First-principles data

DFT (PBEsol) run on Al₃As₂Bi in No. 156, lattice fixed to that of Al₃As₂Sb finished: mean nearest-neighbor separation = 2.479 angstrom, mean distance between the bismuth site and the 4 closest atoms = 2.638 angstrom
hybrid DFT (HSE06) run on KCsH₂ in No. 160 finished: calculated energy band gap = 3.63 eV
DFT (PBEsol) run on Mo₂VNb₅ in No. 5, ε_[100] = -3%, uniaxial finished: electronic density of states near the Fermi level (within about 0.2 eV) = 0.973 states/eV per atom, E_strain = 5.493 meV atom⁻¹, uniaxial stress (tension positive) = -4.387 GPa
DFT (r2SCAN) run on Au₂ThRb₂Te₄ in No. 12 finished: harmonic mean of the directional hole effective masses = 0.389 m0, arithmetic mean of the Voigt and Reuss shear moduli = 7.40 GPa, Young's modulus (Voigt–Reuss–Hill average) = 19.65 GPa, Poisson's ratio (Hill) = 0.327, longitudinal sound velocity vl (polycrystalline) = 2.091 km/s
DFT (PBEsol) run on C15 Cr₂Ti, +3.38% shear deformation between [001] and [110] finished: electronic density of states near the Fermi level (within about 0.2 eV) = 0.542 states/eV per atom, E_strain = 3.725 meV atom⁻¹, stress in shear = 2.794 GPa
PET-MAD-S 1.6 (machine-learned potential) run on Pt₃Ta in No. 123 finished: bulk elastic modulus = 226 GPa
MACE-MPA-0 (machine-learned potential) run on CdPb₄STe₄ in No. 166, ε_[1-100] = +1%, uniaxial finished: cell volume per atom = 32.4 A^3/atom
DFT (r2SCAN) run on GaAl2P3 in P3m1, at 2 GPa finished: relative volume change = -2.098 %
optPBE-vdW run on MgSbAs in No. 33 finished: cell volume per atom = 32.0 A^3/atom
DFT (r2SCAN) run on MnRb₂Br₄ in No. 139 (remark: not the ground state) finished: calculated energy band gap = 2.17 eV
MACE-MPA-0 (machine-learned potential) run on CoNi7 in Cmmm finished: cell volume per atom = 10.9 A^3/atom
r²SCAN+D3(BJ) run on CB₄Cl₆O in No. 160, under 3 GPa finished: cell volume per atom = 18.1 A^3/atom; vs lab value: CB4Cl6O (R3m) at ambient pressure: volume 22.69 Å³/atom (292 K, diffraction)